DFT results

Within r2SCAN, NiAs-type PtSb (P6_3/mmc) is found to have a volume of 20.9 Å³/atom. When it is measured, the volume is 20.10 Å³/atom (diffraction).